{"compound": "AgP3Se6", "space_group": "C2", "method": "HSE06", "calculated E_g [eV]": 1.4}
{"compound": "CrNbO4", "space_group": "P-1", "method": "HSEsol", "calculated E_g [eV]": 3.0, "experiment": "CrNbO4 (alloy, P42/mnm): band gap 2.39 eV (UV-vis diffuse reflectance)"}
{"compound": "Na2LiCa3Mg3Sb2PTe3", "space_group": "P31m", "method": "r²SCAN", "calculated E_g [eV]": 2.1}
{"compound": "ScCo2Sn", "space_group": "Fm-3m", "method": "r²SCAN", "calculated E_g [eV]": 0.0}